[r²SCAN+rVV10] NbMoCo8Al2 (P3m1, No. 156), neutral vacant Al site (next to 3 Al, 12 Co and 1 Nb), 36-atom supercell: average DOS within approximately ±0.4 eV of the Fermi level = 0.927 states/eV per atom, electron spin polarization in an energy window around E_F = -40.16 %, largest local spin magnetic moment μ_spin = 1.844 μB
[WC] La2PtN2 (Fmmm, No. 69): average DOS within approximately ±0.4 eV of the Fermi level = 0.204 states/eV per atom
[r²SCAN] HfZrTaSi6 (P2), W substituting for Ta, 1 in 4: average DOS within approximately ±0.4 eV of the Fermi level = 0.247 states/eV per atom
[OFR2] RhPt12In3 (P4/mmm, No. 123), neutral vacant Pt site (site 3 of 5), 32-atom supercell: average DOS within approximately ±0.4 eV of the Fermi level = 0.930 states/eV per atom
[PBEsol] Ni2In-type MnCoGe: average DOS within approximately ±0.4 eV of the Fermi level = 0.785 states/eV per atom, electron spin polarization in an energy window around E_F = -11.90 %, largest local spin magnetic moment μ_spin = 2.497 μB; vs expt.: ordered moment = 2.4 μB (hexagonal Ni2In-type, for Mn, NMR)
[r²SCAN] InAlSb2 (Cm), Si substituting for In, 1 in 9: average DOS within approximately ±0.4 eV of the Fermi level = 0.377 states/eV per atom
[r²SCAN] Pt4Pd7Ni (P-3m1, No. 164): average DOS within approximately ±0.4 eV of the Fermi level = 1.272 states/eV per atom, electron spin polarization in an energy window around E_F = -10.93 %, largest local spin magnetic moment μ_spin = 1.123 μB
[LDA] TaTi3C4 (Pm-3m, No. 221), substitutional B impurity at the C site (next to 2 Ta and 4 Ti), sublattice concentration 1/16: average DOS within approximately ±0.4 eV of the Fermi level = 0.252 states/eV per atom
[PBEsol] GaAlNP (P-4m2, No. 115), substitutional C impurity at the N site, sublattice concentration 1/8: average DOS within approximately ±0.4 eV of the Fermi level = 0.185 states/eV per atom
[OFR2] MgAu5Ag2 (C2/m): average DOS within approximately ±0.4 eV of the Fermi level = 0.285 states/eV per atom
[r²SCAN] ScFeSi (P4/nmm, No. 129), substitutional Cu impurity at the Fe site, sublattice concentration 1/8: average DOS within approximately ±0.4 eV of the Fermi level = 0.681 states/eV per atom
[PBEsol] Ti2Rh9Cu (P4/mmm, No. 123), neutral vacant Rh site (site 4 of 4), 48-atom supercell: average DOS within approximately ±0.4 eV of the Fermi level = 0.953 states/eV per atom
[r²SCAN] LaPdNiSb2 (P4/nmm), neutral Ni vacancy, 30-atom cell: average DOS within approximately ±0.4 eV of the Fermi level = 0.443 states/eV per atom
[HISS] L12 CrPt3 (Pm-3m, No. 221), substitutional Cd impurity at the Pt site, sublattice concentration 1/24: average DOS within approximately ±0.4 eV of the Fermi level = 0.426 states/eV per atom, electron spin polarization in an energy window around E_F = 6.35 %, total spin magnetic moment of the cell = 33.17 μB, largest local spin magnetic moment μ_spin = 3.477 μB
[LDA] Co2ZrSi2 (I4/mmm, No. 139), substitutional As impurity at the Si site, sublattice concentration 1/10: average DOS within approximately ±0.4 eV of the Fermi level = 0.620 states/eV per atom
[SOGGA] Mg2AuIn (P4/mmm, No. 123), neutral vacant Au site, 32-atom supercell: average DOS within approximately ±0.4 eV of the Fermi level = 0.353 states/eV per atom
[r²SCAN] InAuNiSn (P3m1, No. 156), neutral vacant Sn site (site 2 of 3), 36-atom supercell: average DOS within approximately ±0.4 eV of the Fermi level = 0.420 states/eV per atom
[PBEsol] Ba11Sr3 (C2/m, No. 12), substitutional La impurity at the Sr site (12-fold site), sublattice concentration 1/6: average DOS within approximately ±0.4 eV of the Fermi level = 1.749 states/eV per atom
[MGGAC] BaPd4B (Pnma, No. 62): average DOS within approximately ±0.4 eV of the Fermi level = 0.285 states/eV per atom
[optPBE-vdW] Sn2GeTe4 (C2/m, No. 12): average DOS within approximately ±0.4 eV of the Fermi level = 0.468 states/eV per atom
[r²SCAN+SOC] LaCo4B4 (P4_2/n, No. 86), substitutional Lu impurity at the La site, sublattice concentration 1/4: average DOS within approximately ±0.4 eV of the Fermi level = 0.488 states/eV per atom
[HSE03] CaV3Sb4 (Fmmm, No. 69): average DOS within approximately ±0.4 eV of the Fermi level = 0.616 states/eV per atom
[r²SCAN+rVV10] Zr2Ni3 (Cmce, No. 64): average DOS within approximately ±0.4 eV of the Fermi level = 0.942 states/eV per atom
[PBEsol] Ag2Sn2Si3GeTe8 (C2/m, No. 12): average DOS within approximately ±0.4 eV of the Fermi level = 0.327 states/eV per atom, formation energy referenced to the P2/m phases of AgSnGe2Te4 and AgSnSi2Te4 = 3.294 meV/atom